Computed values

- HfMoN2 (space group P-3m1): DFT-LDA DOS within ~0.2 eV of E_F 0.285 states/eV per atom
- RbCuF3 (space group Pm-3m): GGA-PBE (remark: doubtful: it includes the strain energy of another functional's geometry) ΔH_f -2.0 eV/atom
- 27R-SiC, uniaxially strained by +3.6% along [1-100]: CHGNet 0.3.0 (machine-learned potential) elastic strain energy 7.189 meV per atom, tension-positive uniaxial stress 6.397 GPa
- Sn6As3I2Cl (space group C2/m), at 1 GPa: r²SCAN DOS within ~0.4 eV of E_F 0.113 states/eV per atom
- InGaTe3 (space group C2/m): GGA-PBE (remark: doubtful) DOS within ~0.2 eV of E_F 0.193 states/eV per atom
- ZrS2, atomically thin sheet, isotropic in-plane strain of -1%: GGA-PBEsol wavenumber of the lowest-lying optical phonon at the Brillouin zone centre (negative if imaginary) 159.9 cm-1
- Ti5Si3 (space group I4/mcm): PET-OMat-S (machine-learned potential) atomic volume 15 Å³/atom; vs experimental value: Ti5Si3 (P63/mcm): volume 15.57 Å³/atom (diffraction)
- YN (space group P63/mmc): HSE calculated minimum vertical band gap 1.995 eV; vs experimental value: YN (Fm-3m): smallest direct gap 1.45 eV (powder, optical absorption edge)
- CrMnO4 (space group Cmmm): GGA-PBE net magnetic moment μ 0.2 μ_B/atom; vs experimental value: Mn0.5Cr0.5O2 (alloy, orthorhombically distorted rutile, CaCl2 type, Pnnm): saturation moment per atom 0.107 μB
- TiS2 (space group P-3m1), +1.5% biaxial strain in the (0001) plane: DFT-LDA mean Fermi velocity ⟨v_F⟩ 3.191 10⁵ m/s, elastic strain energy 4.133 meV per atom, mean in-plane stress σ_∥ (positive = tensile) 2.549 GPa
- K3Sb (space group P63/mmc): PET-MAD-S 1.6 (machine-learned potential) atomic volume 43 Å³/atom; vs experimental value: volume 42.02 Å³/atom (diffraction)
- Pd3As (space group I-4), -2% (001) biaxial strain: GGA-PBE calculated E_g 0.0 eV
- CaF2-type NiSi2, +2% (001) biaxial strain: PET-MAD-S 1.6 (machine-learned potential) atomic volume 13 Å³/atom; vs experimental value: unstrained NiSi2 (Fm-3m): volume 13.17 Å³/atom (diffraction)
- WMoS2Se2, atomically thin sheet, isotropic in-plane strain of +1.6%: HSE valence band maximum below the vacuum level 5.9 eV
- MnFePt2 (space group I-4m2), uniaxially strained by -0.5% along [001]: RPBE DOS within ~0.2 eV of E_F 0.637 states/eV per atom, mean Fermi velocity ⟨v_F⟩ 3.432 10⁵ m/s, spin polarization ratio near the Fermi energy 51.50 %, largest on-site spin moment 3.561 μB
- CLYC (Cs2LiYCl6): DFT-LDA calculated minimum vertical band gap 4.745 eV; vs experimental value: band gap 7.5 eV (estimate from optical spectroscopy)